Calculated properties

Q: What does PBE+U give for Gd5GaAl2 (I4/mcm)?
A: The cell volume per atom is 27.4 Å³/atom.

Q: What does PET-OMat-S (machine-learned potential) give for CoMn2Ni (No. 47) (pressure: 4 GPa)?
A: The cell volume per atom is 10.4 Å³/atom.

Q: What does PET-OMat-S (machine-learned potential) give for Bi2LaNd (No. 166) (+3% isotropic strain within the (0001) plane)?
A: The cell volume per atom is 36.6 Å³/atom.

Task: estimate the PET-OMat-S (machine-learned potential) result for K3Au3Sb2 (R-3m).
Answer: cell volume per atom 31.8 Å³/atom
As measured, it has a volume of 29.83 Å³/atom (diffraction).

Task: estimate the LDA result for GeSeSnTe (No. 160) (uniaxial [0001] strain of +1%).
Answer: cell volume per atom 26.1 Å³/atom

Task: estimate the r²SCAN result for AlNbO4 (No. 115).
Answer: cell volume per atom 9.8 Å³/atom

Q: What does CHGNet 0.3.0 (machine-learned potential) give for Co2RuSi3V3 (No. 44) (-2.4% isotropic strain within the (001) plane)?
A: The cell volume per atom is 14.5 Å³/atom.

Q: What does PBE+D3(BJ) give for CuC5N3H4S (No. 4)?
A: The cell volume per atom is 11.4 Å³/atom.
In the lab, it shows a volume of 12.08 Å³/atom (293 K, diffraction).

Q: What does rev-vdW-DF2 give for Al2In2P3Sb (No. 35) (chemically ordered, Cmm2)?
A: The cell volume per atom is 25.6 Å³/atom.

Task: estimate the GGA-PBEsol result for AlCoMnNi (No. 99).
Answer: cell volume per atom 11.5 Å³/atom

Task: estimate the MACE-MPA-0 (machine-learned potential) result for ordered Sn0.3125Ge0.6875 (No. 25) (+0.75% isotropic strain within the (010) plane).
Answer: cell volume per atom 26.9 Å³/atom

Task: estimate the GGA-PBEsol result for CoPt3Cu3 (Imm2) (+2.25% biaxial strain in the (001) plane).
Answer: cell volume per atom 13.3 Å³/atom

Q: What does AM05 give for AlGaInP3 (No. 156) (-2% isotropic strain within the (0001) plane)?
A: The cell volume per atom is 21.3 Å³/atom.

Q: What does r²SCAN give for PtAl2 (I4/mmm) (-3% biaxial strain in the (001) plane)?
A: The cell volume per atom is 14.4 Å³/atom.
Experimentally, unstrained PtAl2 (Fm-3m) has a volume of 17.20 Å³/atom (diffraction).

Q: What does GGA-PBEsol give for O5WZr (No. 107) (pressure: 15 GPa)?
A: The cell volume per atom is 14.5 Å³/atom.

Q: What does WC give for AlMgSi (No. 129)?
A: The cell volume per atom is 18.1 Å³/atom.

Task: estimate the PET-OMAD-S (machine-learned potential) result for AsPZn3 (No. 67) (pressure: 16 GPa).
Answer: cell volume per atom 16.2 Å³/atom

Task: estimate the LDA result for AsGa4N2P (No. 156).
Answer: cell volume per atom 15.8 Å³/atom

Q: What does MACE-MPA-0 (machine-learned potential) give for AsGa2In3N4 (No. 160)?
A: The cell volume per atom is 16.5 Å³/atom.

Task: estimate the LDA result for A7 Sb (+2.4% isotropic strain within the (0001) plane).
Answer: cell volume per atom 29.8 Å³/atom
In the lab, unstrained Sb (R-3m) shows a volume of 29.99 Å³/atom (78 K, diffraction).

Q: What does GGA-PBEsol give for ZnZrH6 (R-3m)?
A: The cell volume per atom is 6.7 Å³/atom.

Task: estimate the LDA result for ordered Ge0.125Si0.875 (No. 160) (-4.5% isotropic strain within the (0001) plane).
Answer: cell volume per atom 18.7 Å³/atom

Task: estimate the PBE+D3(BJ) result for S2Se4Sn3 (No. 146) (pressure: 2 GPa).
Answer: cell volume per atom 23.3 Å³/atom

Task: estimate the GGA-PBEsol result for LiMg (No. 187) (-1.5% isotropic strain within the (10-10) plane).
Answer: cell volume per atom 20.7 Å³/atom

Task: estimate the rev-vdW-DF2 result for IPW (No. 187).
Answer: cell volume per atom 20.4 Å³/atom

Q: What does GGA-PBEsol give for NaBaZrBiO6 (F-43m)?
A: The cell volume per atom is 14.4 Å³/atom.

Task: estimate the r2SCAN+rVV10 result for Bi2STe2 (No. 166).
Answer: cell volume per atom 31.9 Å³/atom
In experiments on it, the volume is 32.29 Å³/atom (diffraction).

Task: estimate the PBEsol+D3(BJ) result for wurtzite ZnS (P63mc).
Answer: cell volume per atom 18.7 Å³/atom
As measured, it has a volume of 19.81 Å³/atom (diffraction).

Task: estimate the r²SCAN result for Al5Ta3 (No. 47) (+1.2% isotropic strain within the (010) plane).
Answer: cell volume per atom 16.3 Å³/atom

Task: estimate the PET-MAD-S 1.6 (machine-learned potential) result for CdCuGa (No. 47) (-2.25% isotropic strain within the (001) plane).
Answer: cell volume per atom 17.4 Å³/atom

Task: estimate the PBE+U result for Na2LiGdGa8 (P6/mmm).
Answer: cell volume per atom 21.0 Å³/atom

Task: estimate the LDA result for BiSbSTe2 (R3m) (-1% biaxial strain in the (0001) plane).
Answer: cell volume per atom 28.4 Å³/atom